Crystal & Symmetry & Case & Functional & Remark & Result & measured \\
\hline
GeSi7 & Amm2 & +1% biaxial strain in the (100) plane & rSCAN & - & m$_{h}$* (harmonic average over directions) 0.200 m_0 & - \\
anatase-type ZrO$_{2}$ & I4$_{1}$/amd, tetragonal & - & PBE & - & volume per atom 15 Å³ per atom & ZrO2 (P21/c): volume = 11.88 Å³/atom (diffraction) \\
M-type LuTaO$_{4}$ & - & - & CHGNet 0.3.0 (machine-learned potential) & - & volume per atom 12 Å³ per atom & LuTaO4 (P2/c): volume = 11.92 Å³/atom (diffraction) \\
CsAuTe & Pmma & -3.6% biaxial strain in the (001) plane, other dimensions held & PBEsol & - & lowest Γ-point phonon frequency excluding acoustic modes (imaginary reported as negative) 43.56 cm-1 & - \\
hexagonal Ti$_{2}$NBr & P$\bar{6}$m2, hexagonal & ε$_{biax}$ = -2% in the (0001) plane & PBEsol & - & out-of-plane strain normal to (0001) 0.855 % & - \\
monoclinic NbSnS$_{4}$ & C2/m, monoclinic & ε$_{biax}$ = +1.6% in the (100) plane & PBE+D3(BJ) & - & volume per atom 21 Å³ per atom & - \\
orthorhombic CdHgSSe & Pmm2, orthorhombic & ε$_{biax}$ = +3.6% in the (001) plane & r2SCAN & - & longest center-to-vertex distance in the S coordination polyhedron 2.605 Å; out-of-plane strain normal to (001) -5.698 % & - \\
rhombohedral InAlB$_{2}$N$_{4}$ & R3m, rhombohedral & - & PBEsol & without LO-TO splitting & highest optical phonon frequency at Γ 1204 cm-1 & - \\
SiO2 & P6222 & +0.8% biaxial strain in the (10-10) plane & Tersoff (force field) & - & strain-induced change in total energy 0.859 meV per atom; avg. in-plane stress (+ = tension) 1.208 GPa & - \\
SiGe & Pmma & -3% biaxial strain in the (100) plane, other dimensions held & GFN1-xTB (tight binding) & - & lowest Γ-point phonon frequency excluding acoustic modes (imaginary reported as negative) 61.17 cm-1 & - \\
monoclinic W$_{3}$Ta & P2/m, monoclinic & - & PET-MAD-S 1.6 (machine-learned potential) & without LO-TO splitting & highest optical phonon frequency at Γ 191 cm-1 & - \\
WMoS2Se2 & P3m1 & - & HSE06 & - & calculated VBM–CBM gap 1.3 eV & WMoS2Se2 (alloy, P63/mmc): optical gap = 1.74 eV (nanostructure, UV-Vis absorbance) \\
CuPt-ordered Ga$_{0.5}$Al$_{0.5}$As & R3m, rhombohedral & uniaxially strained by -1.5% along [1$\bar{1}$00] & PBE & - & lowest Γ-point phonon frequency excluding acoustic modes (imaginary reported as negative) 64.52 cm-1 & - \\
Ni3Fe & C2/m & - & revPBE & - & density of states within about 0.2 eV of the Fermi energy 1.245 states/eV per atom; average Fermi velocity 2.506 10⁵ m/s; spin polarisation in the vicinity of the Fermi level -74.17 %; largest on-site spin moment 2.854 μ_B & Ni3Fe (Cu3Au type (L1_2), Pm-3m): ordered moment = 2.97 μB (for Fe, 298 K, neutron diffraction and magnetization) \\
SiSn & Pmma & -3% uniaxial strain along [010], other dimensions held & MACE-MPA-0 (machine-learned potential) & - & strain-induced change in total energy 6.974 meV per atom; uniaxial normal stress (compression negative) -2.821 GPa & - \\
InGaSeTe & - & atomically thin sheet & rSCAN & doubtful & CBM depth below vacuum 3.5 eV & - \\
orthorhombic Ni$_{4}$VGeO$_{8}$ & Imm2, orthorhombic & - & PBE+U & - & lattice parameter a 5.933 Å; lattice constant b 5.946 Å; c 8.261 Å & - \\
monoclinic Cu$_{2}$InGaO$_{4}$ & C2/m, monoclinic & - & MACE-MPA-0 (machine-learned potential) & - & volume per atom 13 Å³ per atom & - \\
monoclinic Al$_{13}$Os$_{4}$ & C2/m, monoclinic & - & PBE & - & density of states within about 0.4 eV of the Fermi energy 0.253 states/eV per atom & - \\
NaAgSe & P4/nmm & +1.5% biaxial strain in the (001) plane & HSE06 & - & calculated VBM–CBM gap 1.1 eV & - \\
tetragonal Fe$_{2}$Pt$_{2}$Pd$_{3}$ & I4/mmm, tetragonal & - & MACE-MPA-0 (machine-learned potential) & - & B$_{0}$ 174 GPa & - \\
rhombohedral PbCdSe$_{2}$ & R$\bar{3}$m, rhombohedral & ε$_{biax}$ = +3% in the (0001) plane & PBEsol & - & strain-induced change in total energy 11.28 meV per atom; avg. in-plane stress (+ = tension) 2.399 GPa & - \\
triclinic Cd$_{3}$Br$_{4}$Cl$_{2}$ & P$\bar{1}$, triclinic & ε$_{biax}$ = -1.2% in the (100) plane & rev-vdW-DF2 & - & strain-induced change in total energy 1.878 meV per atom; avg. in-plane stress (+ = tension) -0.742 GPa & - \\
orthorhombic KLuSeTe & Pmm2, orthorhombic & - & PET-OMat-S (machine-learned potential) & - & lowest Γ-point phonon frequency excluding acoustic modes (imaginary reported as negative) 27.44 cm-1 & - \\
Ni2AgCuAl2 & Amm2 & +2.4% biaxial strain in the (001) plane & PBEsol & - & volume per atom 15 Å³ per atom & - \\
hexagonal Co$_{2}$Cu$_{3}$Al$_{3}$ & P$\bar{6}$m2, hexagonal & - & SevenNet-l3i5 (machine-learned potential) & - & single-crystal elastic constant C44 34.10 GPa & - \\
monoclinic Sr$_{2}$InTaO$_{6}$ & C2/m, monoclinic & ε$_{biax}$ = +3% in the (100) plane & HSE06@PBE & - & calculated VBM–CBM gap 5.3 eV & unstrained Sr2InTaO6 (P21/c): band gap = 3.84 eV (powder, diffuse reflectance) \\
rhombohedral CsLiTaNbO$_{6}$ & R3m, rhombohedral & - & MACE-MPA-0 (machine-learned potential) & without LO-TO splitting & highest optical phonon frequency at Γ 834 cm-1 & - \\
rhombohedral LaAlO$_{3}$ & R3m, rhombohedral & in the unit cell of InAlO$_{3}$ & PBE+D3(BJ) & - & nearest-neighbor distance averaged over all atoms 2.055 Å; average nearest-neighbor distance at the 4-coordinate La site 2.154 Å & - \\
ZnSnN2 & Ima2 & on the lattice of ZnGeN2 & SCAN & doubtful & density of states within about 0.2 eV of the Fermi energy 0.075 states/eV per atom & - \\
monoclinic InCu$_{7}$O$_{4}$ & C2/m, monoclinic & ε$_{biax}$ = +1.5% in the (001) plane & MACE-MPA-0 (machine-learned potential) & - & strain-induced change in total energy 0.896 meV per atom; avg. in-plane stress (+ = tension) 0.656 GPa & - \\
Fe2PtPd9 & P4/mmm & - & MACE-MPA-0 (machine-learned potential) & - & single-crystal elastic constant C44 99.18 GPa; ν$_{VRH}$ 0.321; polycrystalline longitudinal elastic wave velocity v$_{l}$ 4.801 km/s; v$_{t}$ (polycrystal) 2.466 km/s; Debye temperature from elastic constants 333.6 K & - \\